Simulation summary

silicon nitride (Si3N4), (0001) slab, around 7 angstroms thick, outermost nitrogen swapped out for arsenic; HSE06@PBE; ionization potential 5.86 eV
zinc-blende GaP (space group F-43m), (110) surface, 3.9 Å film; PBE+D3(BJ); ionization potential 5.58 eV; vs lab value: ionisation energy = 6.01 eV ((110) face)
orthorhombic Si3C2Ge(110) surface (space group C2221), 13.7 Å slab; PBE; ionization potential 4.72 eV
HfSiC2 (space group P3m1), (11-20) surface, 5.0 Å film; PW91; ionization potential 3.67 eV